HSE06 gives Zn2PbO4 in Fd-3m a calculated lowest direct bandgap of 1.098 eV.
PBEsol predicts that Ga4Te3Se3 in No. 1 (at 2 GPa) has a calculated lowest direct bandgap of 0.947 eV.
HSE06 gives TiGeO4 in No. 31 a calculated lowest direct bandgap of 3.315 eV.
DD-r²SCANH+SOC predicts that In2Al3As4Sb in R3m has a calculated lowest direct bandgap of 1.065 eV.
HSE06 gives MgCdSe2 in No. 123 a calculated lowest direct bandgap of 1.431 eV.
M06-SX predicts that Ga5P2As3 in No. 5 has a calculated lowest direct bandgap of 2.068 eV. Experiment gives GaAs0.6P0.4 (alloy, F-43m) a band gap of 1.91 eV (300 K).
HSE06 gives Pb4SeTe3 in No. 166 a calculated lowest direct bandgap of 1.093 eV.
r²SCAN gives AuRb3Br2 in No. 139 (on the lattice of Rb3AuI2) a calculated lowest direct bandgap of 3.336 eV.
r²SCAN+rVV10 gives BeO in No. 136 (+1% biaxial strain in the (110) plane) a calculated lowest direct bandgap of 7.902 eV. Experimentally, unstrained BeO (P63mc) has a band gap of 10.6 eV.
r²SCAN predicts that Al5GaAs6 in No. 115 (on the lattice of GaAl5P6) has a calculated lowest direct bandgap of 1.582 eV.
r²SCAN predicts that In5PAs4 in I-4m2 (-1.2% biaxial strain in the (001) plane) has a calculated lowest direct bandgap of 0.269 eV.
MS0 gives Zn4SSe2Te in No. 25 (+2.4% shear strain between [100] and [010]) a calculated lowest direct bandgap of 1.485 eV.
HSE06 predicts that Sc4Se3O4 in Amm2 (remark: doubtful: the k-mesh, or the interpolation on it, may be too coarse) has a calculated lowest direct bandgap of 1.173 eV.
rVV10 gives LiC2N3 in No. 63 a calculated lowest direct bandgap of 3.964 eV.
r²SCANh gives Ga2Se2Te in No. 109 (-4.5% biaxial strain in the (110) plane, other dimensions held) a calculated lowest direct bandgap of 2.507 eV, a strain energy per atom of 24.79 meV per atom and an average of the two in-plane principal stresses (tension taken as positive) of -3.394 GPa.
HLE17 predicts that SnGe2N4 in No. 74 has a calculated lowest direct bandgap of 0.853 eV.
vdW-DF-cx predicts that AuK4RbAs2 in No. 166 (on the lattice of RbK4AuSb2) has a calculated lowest direct bandgap of 0.566 eV.
HISS gives BiIn2LaTe4 in No. 10 (+3.6% biaxial strain in the (001) plane, other dimensions held) a calculated lowest direct bandgap of 1.169 eV, a strain energy per atom of 20.93 meV per atom and an average of the two in-plane principal stresses (tension taken as positive) of 2.397 GPa.
r²SCAN predicts that AlSc3O6 in R3 has a calculated lowest direct bandgap of 5.025 eV.
r²SCAN gives AuK5Br4 in No. 12 (on the lattice of K5AuCl4) a calculated lowest direct bandgap of 3.809 eV.
HSE06 predicts that ZnCd2BeTe4 in No. 160 has a calculated lowest direct bandgap of 1.898 eV.
vdW-DF2 gives Cd2ZnSe3 in Cmc21 a calculated lowest direct bandgap of 0.478 eV. Measurements on Cd2ZnSe3 (alloy, P63mc) find a band gap of 1.99 eV (295 K, photoluminescence).
HSE06 gives tetragonal BaO2 in I4/mmm (-3% uniaxial strain along [100]) a calculated lowest direct bandgap of 3.885 eV.
HSE06 gives HgMgO2 in No. 59 a calculated lowest direct bandgap of 0.912 eV.
HSE06 predicts that Sc6TeO12 in R-3 has a calculated lowest direct bandgap of 5.409 eV.
QSGW gives wurtzite BN (-4.5% uniaxial strain along [11-20]) a calculated lowest direct bandgap of 10.49 eV. In experiments on BN (hexagonal (h-BN), P63/mmc), the smallest direct gap is 6.45 eV (film, doped, 300 K, photocurrent excitation spectroscopy).
BEEF-vdW predicts that NbKS2 in No. 194 has a calculated lowest direct bandgap of 1.270 eV.
HSE06 gives Si7C in No. 115 (+1% biaxial strain in the (001) plane, other dimensions held) (remark: doubtful) a calculated lowest direct bandgap of 0.368 eV.
DD-RSH-CAM gives Tl3FBr2 in No. 71 a calculated lowest direct bandgap of 3.505 eV.
SCAN gives Al2InSc2N5 in No. 166 a calculated lowest direct bandgap of 2.090 eV.
PBEsol gives Na2CdPbO4 in I-42m a calculated lowest direct bandgap of 0.845 eV.
HSE06 gives MgGeSe2 in No. 186 (on the lattice of MgGeS2) a calculated lowest direct bandgap of 2.614 eV.